First-principles data

Crystal & Symmetry & Case & Functional & Remark & Result & observed \\
\hline
LaVMo2 & No. 10 & - & DFT-PBEsol & - & mean bond length between the La site and its 14 nearest neighbours 3.350 Å & - \\
NiAg & No. 166 & - & DFT (LDA) & - & magnetic moment per atom 0.12 μ_B/atom & - \\
Hf3W3Al2C4 & P-3m1 & - & DFT-PBE & - & volume per atom 13.6 Å³ per atom & - \\
beta-carborundum & - & - & GW (G₀W₀@PBE) & - & computed band-gap energy 2.16 eV & band gap = 2.4 eV (3C, 300 K) \\
InGa3P4 & No. 115 & - & GFN1-xTB (tight binding) & - & C44 45.91 GPa; ν (Hill average) 0.287; H_V (empirical estimate) 5.437 GPa; longitudinal sound speed in the polycrystalline material 5.476 km s⁻¹; transverse acoustic velocity v_T in polycrystalline form 2.995 km s⁻¹; Debye characteristic temperature from elastic data 348.8 K & - \\
AlSb & R-3m & at 2 GPa & DFT (LDA) & - & lowest optical-branch frequency at the BZ center (negative for an imaginary mode) 65.50 cm-1 & - \\
GeS & - & sheet & DFT-PBE & - & IP 5.13 eV & - \\
Cs2LiAsBr6 & No. 123 & at the lattice parameters of Cs2LiSbBr6 & DFT-PBEsol & - & computed band-gap energy 0.00 eV & - \\
calcium hydride bromide & No. 194 & - & SCAN & - & computed minimum direct band gap 4.015 eV & - \\
SrGa2Zn2 & No. 44 & - & PET-MAD-S 1.6 (machine-learned potential) & - & bulk modulus B 56 GPa & - \\
SrAl2Si2 & No. 164 & - & r2SCAN+rVV10 & - & density of states within about 0.2 eV of the Fermi energy 0.096 states/eV per atom & - \\
MoCrC2Te2 & No. 10 & - & DFT-PBEsol & - & density of states within about 0.2 eV of the Fermi energy 0.451 states/eV per atom & - \\
CdHgSSe & No. 156 & - & DFT-PBE & - & ΔH_f -0.38 eV/atom & - \\
lonsdaleite (carbon) & - & +1.6% equibiaxial strain in (0001) & DFT-PBE & - & volume per atom 5.9 Å³ per atom & unstrained C (P63/mmc): volume = 5.56 Å³/atom (diffraction) \\
Pb6SnS7 & R-3 & - & HSE03 & - & computed minimum direct band gap 0.368 eV & - \\
LiSbSeTe & P3m1 & - & SevenNet-l3i5 (machine-learned potential) & - & polycrystalline shear modulus in the Voigt-Reuss-Hill approximation 11.62 GPa; aggregate Young's modulus Y (VRH) 30.45 GPa; C11 49.91 GPa; C12 24.15 GPa; C13 14.27 GPa; C33 39.61 GPa & - \\
cadmium(II) sulfide & - & atomically thin sheet & PBE0@PBE & - & IP 6.15 eV & - \\
Ga3AlAs4 & No. 25 & +2% (100) biaxial strain, out-of-plane dimension fixed & DFT-PBEsol & - & computed band-gap energy 0.38 eV & Ga0.75Al0.25As (alloy, F-43m): band gap = 1.81 eV (film, 300 K, direct, reflectivity) \\
MgCd2ZnO4 & No. 156 & - & DFT-PBEsol & - & polycrystalline shear modulus in the Voigt-Reuss-Hill approximation 24.87 GPa; aggregate Young's modulus Y (VRH) 69.46 GPa; C11 140.0 GPa; C12 87.54 GPa; C13 94.54 GPa; C33 189.7 GPa & - \\
kalsilite (KAlSiO4) & P63 & +2% biaxial strain in the (0001) plane, other dimensions held & HSE06@PBE & - & computed minimum direct band gap 6.221 eV & - \\
B5P4Sb & No. 44 & - & DFT-PBE & doubtful & m_e* 0.31 m0 & - \\
antifluorite Na2Se & Fm-3m & -1% uniaxial strain along [001] & DFT-PBEsol & - & volume per atom 25.8 Å³ per atom & unstrained Na2Se (Fm-3m): volume = 26.31 Å³/atom (diffraction) \\
Ga3NO3 & No. 176 & - & PET-OMAD-S (machine-learned potential) & - & volume per atom 13.1 Å³ per atom & - \\
cadmium(II) fluoride & No. 136 & - & PET-MAD-S 1.6 (machine-learned potential) & - & ΔH_f -2.47 eV/atom & CdF2 (C1 (fluorite), Fm-3m): formation enthalpy = -700.4 kJ/mol (298.15 K) \\